Within PBEsol, beta-CNb2 is found to have a density of states within about 0.2 eV of the Fermi energy of 0.470 states/eV per atom and a ΔE relative to P-3m1 of -7.68 meV atom⁻¹. Sc2FeRuIn2 (space group Amm2) (+3.6% uniaxial strain along [100]) was studied in SOGGA, where its frequency of the lowest Γ-point optical mode (negative values denote imaginary frequencies) equals 106.7 cm^-1. Y3IrZn2Al3 intermetallic (space group No. 189) was studied in r2SCAN, where its density of states within about 0.2 eV of the Fermi energy equals 0.800 states/eV per atom. ordered LaSn0.25Ge0.75 (space group No. 8) was studied in LAK (remark: doubtful: it includes the strain energy of another functional's geometry), where its E_mix (ref. LaSn and LaGe, both Cmcm) equals 23.13 meV atom⁻¹. Within MACE-MPA-0 (machine-learned potential), Zr3Sb2 (zirconium antimonide) (space group No. 166) is found to have an elastic stiffness constant C11 of 103.4 GPa, an elastic stiffness constant C12 of 72.22 GPa, an elastic stiffness constant C13 of 64.89 GPa, an elastic stiffness constant C33 of 132.0 GPa and an elastic stiffness constant C44 of 31.13 GPa. GaSbSi (space group No. 164) (lattice fixed to that of GaGeSb) was studied in LDA, where its density of states within about 0.2 eV of the Fermi energy equals 0.060 states/eV per atom. Within r2SCAN, InLuOSe2 (space group No. 129) (remark: without LO-TO splitting) is found to have a highest Γ-point phonon frequency of 515 cm^-1. GdScO3 (gadolinium scandium oxide) (space group No. 62) was studied in MACE-MPA-0 (machine-learned potential), where its mean atomic volume equals 12.7 Å³ per atom. As measured, GdScO3 (Pnma) has a volume of 12.47 Å³/atom (diffraction). LuVO4 (lutetium vanadium oxide) (space group No. 13) was studied in TPSSh, where its theoretical band gap equals 2.76 eV. In the lab, LuVO4 (I41/amd) shows a band gap of 3.87 eV (luminescence excitation spectra). θ-MnN (space group I4/mmm) (+3% uniaxial strain along [110], other dimensions held) was studied in r2SCAN+rVV10, where its net magnetization equals 0.00 μ_B/atom. Cd3SSe4Zn2 (space group No. 160) was studied in Stillinger-Weber (force field), where its K0 equals 60 GPa. Ag2S3Si (space group No. 9) was studied in PBEsol, where its mean atomic volume equals 20.4 Å³ per atom. Within PBEsol, MgTiTeO6 (space group P312) (remark: doubtful) is found to have a hole conductivity effective mass (directional harmonic mean) of 2.420 m₀. Within optB86b-vdW, OSe4Zn5 (space group No. 119) is found to have a theoretical Eg^dir of 0.799 eV. SrMnCoP2 (strontium manganese cobalt phosphide) (space group No. 119) was studied in PET-OMat-S (machine-learned potential), where its polycrystalline shear modulus in the Voigt-Reuss-Hill approximation equals 48.47 GPa, its Hill-averaged Young's modulus equals 119.3 GPa, its elastic stiffness constant C11 equals 174.3 GPa, its elastic stiffness constant C12 equals 48.27 GPa, its elastic stiffness constant C13 equals 48.13 GPa and its elastic stiffness constant C33 equals 77.60 GPa. Within r2SCAN, TiNi2 intermetallic (space group No. 227) (-1.6% uniaxial deformation along [001]) is found to have a density of states within about 0.2 eV of the Fermi energy of 1.167 states/eV per atom, a ΔE vs. the undeformed cell of 2.237 meV atom⁻¹ and a σ (uniaxial, tension positive) of -3.665 GPa. Within BEEF-vdW, Al4In2N5P (space group No. 156) is found to have a density of states within about 0.4 eV of the Fermi energy of 0.049 states/eV per atom. Within r2SCAN, GdNbO4 (gadolinium niobium oxide) (space group No. 141) is found to have a theoretical band gap of 4.48 eV. As measured, GdNbO4 (monoclinic fergusonite, C2/c) has a band gap of 4.93 eV (powder, UV-vis diffuse reflectance). Within SevenNet-0+D3(BJ) (machine-learned potential), CaO6SeSn (space group No. 149) is found to have a mean atomic volume of 12.8 Å³ per atom. ordered VS1.5Se0.5 (space group No. 6) was studied in HSE06, where its theoretical band gap equals 0.00 eV. Within PET-OMat-S (machine-learned potential), GeO3Zn ilmenite ((0001) biaxial strain, ε = +1.2%) is found to have a ΔE vs. the undeformed cell of 3.709 meV atom⁻¹ and an average in-plane stress (tensile positive) of 4.665 GPa. Ti2CS (space group R3m) was studied in r2SCAN (remark: doubtful: the average over energy may be far from the value at the Fermi level itself, and can even change the other way), where its density of states within about 0.2 eV of the Fermi energy equals 0.167 states/eV per atom. Within HSEsol, CuAlSn2O6 (copper aluminum tin oxide) (space group No. 146) (remark: doubtful) is found to have a theoretical Eg^dir of 1.201 eV. Within LDA, Al2AsSb (space group R-3m) (remark: without LO-TO splitting) is found to have a highest Γ-point phonon frequency of 297 cm^-1. Fe2PtPd intermetallic (space group No. 123) was studied in LDA, where its formation energy equals -0.07 eV/atom. Within OFR2, Na2LaBiS4 (space group P2/m) is found to have a hole conductivity effective mass (directional harmonic mean) of 0.571 m₀. Within HSE06, CoO2Pd delafossite (+0.5% uniaxial deformation along [0001]) is found to have a density of states within about 0.2 eV of the Fermi energy of 0.078 states/eV per atom, a ΔE vs. the undeformed cell of 0.455 meV atom⁻¹ and a σ (uniaxial, tension positive) of 2.865 GPa. MgCdPb2P4 (magnesium cadmium lead phosphide) (space group No. 82) was studied in PET-OMat-S+D3(BJ) (machine-learned potential), where its mean atomic volume equals 26.4 Å³ per atom. PbMnF6 (lead manganese fluoride) (space group No. 148) was studied in HSEsol, where its maximum local spin moment equals 2.642 Bohr magnetons. Within PBEsol, GaP (gallium phosphide) (space group No. 194) (2 GPa) is found to have a mean atomic volume of 16.3 Å³ per atom. As measured, GaP (F-43m) at ambient pressure has a volume of 20.24 Å³/atom (diffraction). Within PBEsol, Pt3Sn2Pb (space group R32) is found to have a K0 of 134 GPa. CrAg3S4 (chromium silver sulfide) (space group No. 215) (lattice fixed to that of CrAg3Se4) was studied in PET-OMat-S (machine-learned potential) (remark: without LO-TO splitting), where its highest Γ-point phonon frequency equals 382 cm^-1.